Experiment gives Al2GaN3 (alloy, P63mc) a band gap of 4.87 eV (film, optical transmittance and reflectance). When Al$_2$GaN$_3$ (P-3m1) (biaxially strained by +3.6% in the (10-10) plane, cell otherwise fixed) is calculated with GGA-PBEsol, the calculated smallest direct gap is 3.147 eV.

When ordered BiGa$_{0.5}$Al$_{0.5}$O$_3$ (P-6m2) is calculated with PBE0@PBE, the calculated smallest direct gap is 3.589 eV.